Computed values

Within GGA-PBEsol, Heusler MnCo2Si (space group Fm-3m) is found to have a cell volume per atom of 10.7 A^3/atom. As measured, it has a volume of 11.09 Å³/atom (diffraction).

In$_{2}$AlSb$_{3}$ (space group Imm2, orthorhombic) (+2% [100] uniaxial strain) was studied in CHGNet 0.3.0 (machine-learned potential) (remark: doubtful: it relaxed to a cell whose proportions differ from the given one's by over 8%), where its cell volume per atom equals 28.6 A^3/atom.

Within r²SCAN, SiO$_{2}$ (space group P6$_{3}$22, hexagonal) (-3% [1$\bar{1}$00] uniaxial strain) (remark: doubtful: the cell's symmetry or starting geometry may have kept it from a lower structure) is found to have a cell volume per atom of 15.3 A^3/atom. In experiments on unstrained SiO2 (P3221), the volume is 12.56 Å³/atom (diffraction).

Within r2SCAN+D3(BJ), Mo3Se3S2Te (space group Cm) is found to have a cell volume per atom of 20.3 A^3/atom.

Within GGA-PBEsol, Lu2ScInN (space group P4/mmm) is found to have a cell volume per atom of 19.0 A^3/atom.

Within GGA-PBEsol, HgNa (space group R$\bar{3}$m, rhombohedral) (P = 4 GPa) is found to have a cell volume per atom of 22.1 A^3/atom. Measurements on HgNa (Cmcm) at ambient pressure find a volume of 25.26 Å³/atom (diffraction).

Within GGA-PBE, Fe$_{17}$Y$_{2}$C$_{3}$ (space group R$\bar{3}$m, rhombohedral) is found to have a cell volume per atom of 12.2 A^3/atom.

Within GGA-PBEsol, Na$_{2}$AuAsS$_{4}$ (space group Pmn2$_{1}$, orthorhombic) is found to have a cell volume per atom of 22.9 A^3/atom.

Within GGA-PBEsol, MgFeMnV (space group P4/nmm, tetragonal) (remark: doubtful) is found to have a cell volume per atom of 12.8 A^3/atom.

Sr2AlNbO6 (space group Fm-3m) (+1.5% biaxial strain in the (111) plane) was studied in HSE, where its cell volume per atom equals 12.0 A^3/atom.

Within CHGNet 0.3.0 (machine-learned potential), CuNiPdY$_{3}$Si$_{3}$ (space group P$\bar{6}$, hexagonal) ((0001) plane strained biaxially by +1.2%) is found to have a cell volume per atom of 18.2 A^3/atom.

Within SG4, GeSi$_{5}$ (space group C222, orthorhombic) ((001) plane strained biaxially by +1.5%) is found to have a cell volume per atom of 20.6 A^3/atom.